Calculated properties

Crystal	Space group	Functional	Result	expt.
VW2P	I-42m	r²SCAN	atomic volume 14.0 Å3/atom	-
AlSr3Na3P4	P63mc	r2SCAN+rVV10	net magnetization 0.00 μB/atom	-
PdMg8	I4/mmm	GGA-PBE	atomic volume 20.9 Å3/atom	-
Fe2Sr3O4Cl2	I4/mmm	r2SCAN+rVV10	largest site-resolved magnetic moment 3.34 Bohr magnetons; μ_0M_s 0.00 T; energy of the lowest non-ferromagnetic order relative to the ferromagnetic state -163 meV per magnetic atom	ordered moment = 2.82 μB (for Fe)
Mn2OF2	Cc	r²SCAN	ρ 4.39 g/cm3; E_hull (compound itself excluded from the hull) 48 meV atom⁻¹; crystal binding energy relative to isolated atoms 4.66 eV atom⁻¹	-
NiFe2TiSi3	C2/m	r²SCAN	atomic volume 12.4 Å3/atom	-
Li3Cu2O4	C2/m	r²SCAN	theoretical band gap 0.16 eV	-
Cs2KMoF6	Fm-3m	GGA-PBE	ρ 4.17 g/cm3; E_hull (compound itself excluded from the hull) -14 meV atom⁻¹; crystal binding energy relative to isolated atoms 4.21 eV atom⁻¹	density = 4.32 g/cm³ (elpasolite, powder)